First-principles data

Formula & Symmetry & System & Functional & Result \\
\hline
beryllium carbonate & P6$_3$/m, #176 & - & r²SCAN+rVV10 & magnetic moment 0.00 μB per atom \\
Ba$_3$(O$_2$)$_4$ & P2$_1$/m, #11 & pH: 7 & a Pourbaix diagram (r²SCAN, with tabulated energies of ions and oxides) & ΔG$_{pbx}$ (pH 7, 1.23 V) 0.55 eV/atom; dissolved plus gaseous atom fraction on an O- and H-free basis (pH = 7, E = 1.23 V) 100 %; volume ratio of oxygen-containing solid products to the parent phase at pH 7 and 1.23 V 0.0 \\